Computed values

formula	space group	case	theory	remark	result	measured
Nb2Mo3	C2/m	(100) face, 13.0 Å thin film	r2SCAN meta-GGA	-	density of states within about 0.2 eV of the Fermi energy 0.710 states/eV per atom	-
PbCdTe2	R-3m	-	SevenNet-0 (machine-learned potential)	without LO-TO splitting	highest optical phonon frequency at Γ 106 cm⁻¹	-
PbSb2O6-type SrSb2O6	P-31m	(11-20) face, 8.0 Å thin film	GGA-PBE	-	E_surf 1.10 J/m2	-
rock salt LaSe	Fm-3m	(110) face, 8.5 Å thin film	GGA-PBEsol	-	E_vac − E_F 2.52 eV	-
CoMoGe2	P21	(100) face, 9.6 Å thin film	GGA-PBEsol	-	density of states within about 0.2 eV of the Fermi energy 0.778 states/eV per atom	-
AlTaO4	P2/c	-	GGA-PBEsol	-	cell parameter a 4.530 angstrom; b-axis length 5.455 angstrom; length of lattice vector c 4.888 angstrom	-
ScP	P63/mmc	(11-20) face, 9.2 Å thin film	GGA-PBEsol	-	E_surf 1.61 J/m2	-
PtPd3Ni2Si3	Amm2	neutral Si on the Ni site, 36-atom simulation cell	GGA-PBEsol	-	density of states within about 0.4 eV of the Fermi energy 0.238 states/eV per atom	-
WMoSe2Te2	Pm	-	DFT-LDA	-	density of states within about 0.4 eV of the Fermi energy 0.316 states/eV per atom	-
zinc blende SiC	-	(110) face, 6.2 Å layer with hydrogen surface passivation	PBEsol+D3	-	EA 2.81 eV	-
Cd2SeTe	P3m1	(11-20) face, 4.5 Å thin film	GGA-PBE	-	E_surf 0.16 J/m2	-
costibite (CoSbS)	-	(100) face, 7.2 Å thin film	GGA-PBE	-	density of states within about 0.2 eV of the Fermi energy 0.801 states/eV per atom	-
Cu2InAlO4	P-3m1	-	GGA-PBEsol	-	cell parameter a 3.069 angstrom; length of lattice vector c 11.54 angstrom; crystal density 5.875 g/cm3; ⟨d_NN⟩ 1.893 angstrom; minimum interatomic distance 1.835 angstrom	-
AlSb	F-43m	(110) face, 19.6 Å thin film	GGA-PBE	-	ionization energy 4.82 eV	ionisation energy = 5.22 eV ((110) face)
ZrSiS	P4/nmm	(100) face, 5.3 Å thin film	GGA-PBE	-	E_vac − E_F 4.52 eV	-
bcc Fe	Im-3m	(110) face, 17.7 Å thin film	GGA-PBEsol	-	⟨d_NN⟩ 2.420 angstrom; film thickness measured between the outermost atomic centers 15.83 angstrom; minimum interatomic distance 2.420 angstrom	-